Calculations on ordered Mg$_{0.5}$Cd$_{0.5}$S in P$\bar{4}$m2, #115 (-3.6% (001) biaxial strain) with PBEsol on HSE06 bands + spin-orbit coupling yield an electron mobility at 300 K (mean over directions) of 252.6 cm²/(V s), an electron mobility at 300 K (in the strained plane, on average) of 247.8 cm²/(V s), an electron mobility at 300 K (normal to the strained plane) of 262.0 cm²/(V s), a hole mobility at 300 K (mean over directions) of 22.70 cm²/(V s), a hole mobility at 300 K (in the strained plane, on average) of 24.12 cm²/(V s) and a hole mobility at 300 K (normal to the strained plane) of 19.87 cm²/(V s).
With MACE-MPA-0 (machine-learned potential), we obtain for AgScSSe in Cm, #8 (remark: without LO-TO splitting) a highest zone-center phonon frequency of 270 cm-1.
Experimentally, Si3N4 (P63/m) has a thermal conductivity of 0.3 W/(cm K), or 30 W/(m K) (β, ceramic, 298 K, hot-pressed), a thermal conductivity of 69 W/(m K) (in the basal plane, 300 K) and a thermal conductivity of 180 W/(m K) (β, single crystal, along c, single grain within a sintered ceramic, thermoreflectance microscopy). With DFT-r2SCAN, we obtain for beta-Si3N4 in P63/m a lowest optical phonon at the zone centre (negative if imaginary) of 185.2 cm⁻¹, a mean lattice thermal conductivity at 300 K of 199.6 W/(m K), a lattice thermal conductivity across the c axis at 300 K of 136.2 W/(m K), a lattice thermal conductivity along the c axis at 300 K of 326.4 W/(m K) and a mean lattice thermal conductivity at 300 K with a single isotope of each element of 210.2 W/(m K).
With DFT-HSE06, we obtain for Mg2HfGeSe6 in R3 a calculated smallest direct gap of 0.826 eV.
With DFT-HSE06, we obtain for ScPS in P4/nmm, #129 a volume of 16.4 Å³/atom.
Calculations on ordered Ge$_{0.5}$Si$_{1.5}$C$_3$ in Cm, #8 with DFT-HSE06 yield a lowest optical phonon at the zone centre (negative if imaginary) of 160.2 cm⁻¹.
With DFT-HSE06, we obtain for ordered Be$_2$Zn$_{0.5}$Cd$_{0.5}$Se$_3$ in P1, #1 a mean distance from Cd to its 4 nearest neighbours of 2.596 Å.
Calculations on Pb$_3$Mg$_2$ in R$\bar{3}$m, #166 (shear strain of +1.2% between the [0001] and [11$\bar{2}$0] directions) with DFT-PBEsol yield a density of states within about 0.2 eV of the Fermi level of 0.503 states/eV per atom, an energy relative to the unstrained cell of -0.076 meV/atom and a shear stress of -0.024 GPa.
With DD-r2SCANH, we obtain for rubidium azide in P4/mmm, #123 (cell parameters taken from KN$_3$) a calculated smallest direct gap of 7.079 eV.
Calculations on NaGeN in P63mc with AM05 yield a volume of 14.2 Å³/atom.
With DFT-HSE06, we obtain for Cd$_2$Zr in Fddd, #70 (remark: without LO-TO splitting) a highest zone-center phonon frequency of 157 cm-1.
Calculations on Cu$_2$InPd$_3$ in P$\bar{3}$m1, #164 with optB88-vdW yield a calculated band gap of 0.00 eV.
With OFR2, we obtain for WTiSi3C5 in P3m1 a calculated band gap of 0.00 eV.
With DFT-PBEsol, we obtain for Al$_3$CuRh$_2$ in P3m1, #156 a volume of 13.9 Å³/atom.
With SCAN+rVV10, we obtain for Sn3Se2I2 in C2/m a hole mass (harmonic mean over directions) of 0.245 m_e.
With RPA@r2SCAN, we obtain for IrKS$_2$ in R3m, #160 a formation energy of -0.90 eV/atom.
With DFT-r2SCAN, we obtain for SnRh$_2$Cr in I4/mmm, #139 (+1% uniaxial strain parallel to [110]) a density of states within about 0.4 eV of the Fermi level of 0.528 states/eV per atom, a highest zone-centre vibration of the computed cell of 242.9 cm⁻¹, a largest spin moment on one atom of 3.246 μB, an energy relative to the unstrained cell of 1.133 meV/atom and a uniaxial stress, positive in tension of 2.126 GPa.
Calculations on KCl$_2$ in I4/mmm, #139 with DFT-HSE06 yield a volume of 35.4 Å³/atom.
Calculations on ZnCd$_4$Mg$_2$S$_7$ in R3m, #160 with DFT-PBEsol yield an elastic constant C13 of 43.23 GPa, an elastic constant C33 of 102.1 GPa, an elastic constant C44 of 16.10 GPa, a Poisson's ratio (Hill average) of 0.361, a longitudinal speed of sound in a polycrystal of 4.647 km/s and a transverse speed of sound in a polycrystal of 2.168 km/s.
With DFT-r2SCAN, we obtain for AlB4N5 in R3m (-1% biaxial strain in the (0001) plane) an energy relative to the unstrained cell of 3.887 meV/atom and a mean in-plane stress, positive in tension of -8.695 GPa.
Calculations on cubic perovskite barium metasilicate with MS-PBEl (remark: doubtful) yield a hole mass (harmonic mean over directions) of 0.936 m_e.
Calculations on GaCu$_2$Zr in P6$_3$/mmc, #194 with DFT-PBEsol yield a lowest optical phonon at the zone centre (negative if imaginary) of 106.9 cm⁻¹, a resistivity from phonons at 300 K (in the basal plane) of 31.39 μΩ cm, a resistivity from phonons at 300 K (along c) of 39.87 μΩ cm, an electron-phonon coupling constant λ of 0.378 and an electrons' mean free path at 300 K of 5.263 nm.
Calculations on Re$_2$WS$_5$Te in P3m1, #156 (cell parameters taken from WTa$_2$S$_5$Te) with HSE06+D3(BJ) yield a density of states within about 0.2 eV of the Fermi level of 0.416 states/eV per atom.
In experiments on unstrained AlCo2Ti (Fm-3m), the ordered moment is 0.35 μB (for Co). Calculations on Heusler AlCo$_2$Ti (+3.6% (001) biaxial strain) with DFT-HSE06 (remark: doubtful) yield a density of states within about 0.2 eV of the Fermi level of 0.317 states/eV per atom, a spin polarisation near the Fermi level of 33.68 % and a largest spin moment on one atom of 1.220 μB.